Compound & Symmetry & System & Method & Result & experiment \\
\hline
Sn$_{3}$SiGe$_{2}$O$_{12}$ & P2, monoclinic & - & PBE & mean electron mass 0.44 m_e & - \\
Cs4H4Se3SO16 & P1 & - & PBEsol & mean electron mass 0.75 m_e & - \\
Si$_{2}$CGe & Pmn2$_{1}$, orthorhombic & (100) facet, 10.0-Å-thick slab & PBE & calculated smallest direct gap 0.596 eV & - \\
O1-cobalt dioxide & - & freestanding sheet, 1 monolayer & vdW-DF-cx & density of states within about 0.2 eV of the Fermi level 0.840 states/eV per atom; spin polarisation near the Fermi level -54.02 %; largest spin moment on one atom 0.663 μB & - \\
TiCoO3 & R-3 & - & PBE & density 4.961 g/cm³; mean distance to the nearest neighbour 1.919 Å; lattice constant a 5.065 Å; lattice constant c 13.99 Å; mean distance from Co to its 6 nearest neighbours 2.097 Å & density = 4.986 g/cm³ (X-ray), a = 5.052, c = 13.939 Å (diffraction) \\
gamma-GaSe & R3m & sheet, 3 layers & vdW-DF-cx & electron affinity 3.8 eV & GaSe (phase not stated): electron affinity = 3.35 eV \\
ordered YTa$_{0.5}$Nb$_{0.5}$O$_{4}$ & C2, monoclinic & neutral O self-interstitial, simulation box of 24 atoms & HSE06@PBE & calculated widest gap near the Fermi level 5.363 eV; calculated gap between filled and empty levels 5.363 eV & - \\
WMo3S8 & P1 & Sc substituting for Mo (site 2 of 3), 1 in 12 & PBE+D3(BJ) & lattice constant a 3.184 Å; lattice constant b 5.515 Å; lattice constant c 12.01 Å; mean distance from the doped site to its 6 nearest neighbours 2.494 Å; change in volume per atom 0.604 % & - \\